Task: estimate the HSE06+D3(BJ) result for a neutral vacant O site (Va_{O}) (site 2 of 2) in As2OS2 in P1 (30-atom cell).
Answer: calculated largest energy gap near the Fermi level 1.831 eV and calculated ε(lowest unoccupied) − ε(highest occupied) 1.831 eV

Q: What does DFT-HSE06 give for ordered In0.5Ga0.5N in Amm2?
A: The calculated largest energy gap near the Fermi level is 1.406 eV and the calculated ε(lowest unoccupied) − ε(highest occupied) is 1.406 eV.
Experimentally, In0.5Ga0.5N (alloy, wurtzite, P63mc) has a band gap of 1.75 eV (film, 295 K, optical absorption).

Q: What does DFT-HSE06 give for Si substituting for Ge in HfGeO4 in I41/amd (1 in 8)?
A: The calculated largest energy gap near the Fermi level is 6.383 eV and the calculated ε(lowest unoccupied) − ε(highest occupied) is 6.383 eV.

Task: estimate the DFT-HSE06 result for a neutral vacant F site (Va_{F}) (site 5 of 6) in NaCuZr2F11 in P-1 (30-atom cell) (remark: doubtful).
Answer: calculated largest energy gap near the Fermi level 2.648 eV

Task: estimate the HSEsol result for NiBiAsO5 in P-1.
Answer: calculated largest energy gap near the Fermi level 4.113 eV, calculated ε(lowest unoccupied) − ε(highest occupied) 4.113 eV and largest on-site spin moment 1.745 μ_B

Task: estimate the DFT-HSE06 result for a neutral P vacancy in Li5PS in P4/mmm (56-atom cell).
Answer: calculated largest energy gap near the Fermi level 1.343 eV and calculated ε(lowest unoccupied) − ε(highest occupied) 0.000 eV

Task: estimate the DFT-HSE06 result for neutral Cl on the Se site (Cl_{Se}) in Rb2SeCl6 in Fm-3m (36-atom cell).
Answer: calculated largest energy gap near the Fermi level 0.944 eV, calculated ε(lowest unoccupied) − ε(highest occupied) 0.798 eV, net spin magnetization integrated over the cell 1 μ_B and largest on-site spin moment 0.402 μ_B

Task: estimate the HLE17 result for neutral Se on the Te site (Se_{Te}) in SrLaAgSeTe2 in Cmcm (36-atom cell).
Answer: calculated largest energy gap near the Fermi level 0.967 eV and calculated ε(lowest unoccupied) − ε(highest occupied) 0.967 eV

Task: estimate the DFT-HSE06 result for an O dopant on a N site (O_{N}) (site 3 of 4) in ordered Sc0.75In0.25N in Cmmm (1 in 16).
Answer: calculated largest energy gap near the Fermi level 1.773 eV and calculated ε(lowest unoccupied) − ε(highest occupied) 0.000 eV

Q: What does DFT-HSE06 give for a Hf dopant on a Ta site (Hf_{Ta}) in TaCoSi in F-43m (1 in 8)?
A: The calculated largest energy gap near the Fermi level is 1.687 eV and the calculated ε(lowest unoccupied) − ε(highest occupied) is 0.000 eV.

Task: estimate the DFT-HSE06 result for a Ru dopant on a Ni site (Ru_{Ni}) in ilmenite-type NiTiO3 (1 in 8) (remark: not the ground state; doubtful).
Answer: calculated largest energy gap near the Fermi level 2.304 eV

Q: What does DD-r2SCANH give for Ge substituting for Al in CaAlB3O7 in Cmme (1 in 4)?
A: The calculated largest energy gap near the Fermi level is 4.400 eV, the calculated ε(lowest unoccupied) − ε(highest occupied) is 3.229 eV, the net spin magnetization integrated over the cell is 1 μ_B and the largest on-site spin moment is 0.293 μ_B.